Simulation summary

indium gallium aluminum antimonide InGaAl2Sb4 (Cm) by r2SCAN meta-GGA → calculated band gap 0.7 eV
trigonal Te (P3$_{1}$21) by r2SCAN+D4 → calculated band gap 0.4 eV [observed: band gap = 0.32 eV]
α-MoTe$_{2}$ by MS2 → calculated band gap 0.8 eV [observed: band gap = 0.86 eV (2H, 300 K, near-infrared transmission in diamond anvil cell)]
chalcopyrite CuAlS$_{2}$, +2% uniaxial strain along [001], other dimensions held by PW91 → calculated band gap 1.5 eV [observed: unstrained CuAlS2 (chalcopyrite, I-42d): band gap = 3.49 eV]
orthorhombic MgHg$_{2}$ZnO$_{4}$ (Pmmm), at 3 GPa by r2SCAN meta-GGA → calculated band gap 0.0 eV
monoclinic TlTi$_{5}$S$_{8}$ (C2/m), -1.2% biaxial strain in the (001) plane by r2SCAN meta-GGA → calculated band gap 0.0 eV
tetragonal Sr$_{2}$TiNbO$_{6}$ (P4/mmm), on the lattice of Sr2ZrNbO6 by optB88-vdW → calculated band gap 0.0 eV
monoclinic InGa$_{2}$AlO$_{6}$ (Cm), +1.5% biaxial strain in the (001) plane by DFT (PBEsol) → calculated band gap 2.2 eV
cubic Ca$_{3}$NCl$_{3}$ (Pm$\bar{3}$m), at 0.5 GPa by DFT (PBEsol) → calculated band gap 1.4 eV
cubic RbO$_{4}$Cl (F$\bar{4}$3m), +1.2% biaxial strain in the (001) plane by PBE0@PBE → calculated band gap 7.8 eV
tetragonal Li$_{4}$PH (I4$_{1}$/a) by DFT-LDA → calculated band gap 1.1 eV
TiSiO4 (F-43m), -1.5% biaxial strain in the (001) plane by LAK → calculated band gap 4.6 eV
rhombohedral Sb (R$\bar{3}$m), at 1 GPa by DFT (PBE) → calculated band gap 0.0 eV [observed: Sb (amorphous) at ambient pressure: band gap = 0.1 eV]
orthorhombic FeSbAs (Pmn2$_{1}$), -0.5% biaxial strain in the (001) plane by DFT (PBE) → calculated band gap 0.0 eV
CaZn2S2Se (P3m1) by HSE06@PBE → calculated band gap 2.6 eV
K2Te (Fm-3m), +6.75% shear strain between [001] and [110] by B3PW91 → calculated band gap 3.5 eV
trigonal CdMg$_{3}$S$_{3}$Te (P3m1), +2% biaxial strain in the (0001) plane, other dimensions held by r2SCAN meta-GGA → calculated band gap 1.5 eV
Ga8TeSe7 (P3m1), +1.5% uniaxial strain along [11-20], other dimensions held by vdW-DF-C09 → calculated band gap 0.4 eV
Cd2AsCl (P3m1) by HSE06 hybrid DFT → calculated band gap 0.0 eV
shandite Co$_{3}$Sn$_{2}$S$_{2}$, no spin by PBE+D2 → calculated band gap 0.0 eV [observed: Co3Sn2S2 (R-3m): band gap = 0 eV (a metal, no gap)]
monoclinic Ge$_{5}$SnSiC$_{5}$ (Pm), -0.5% uniaxial strain along [010] by r2SCAN meta-GGA → calculated band gap 0.0 eV
In2Te3 (Imm2), +3% uniaxial strain along [001], other dimensions held by DFT (PBE) (remark: doubtful: the gap is so narrow that the bands may be crossed or inverted) → calculated band gap 0.1 eV [observed: unstrained In2Te3 (F-43m): band gap = 1.0 eV (298 K)]
monoclinic InGa$_{2}$BN$_{4}$ (Cm), at 10 GPa by LAK → calculated band gap 1.8 eV
InTe, ultrathin sheet by HSE06@PBE → calculated band gap 1.9 eV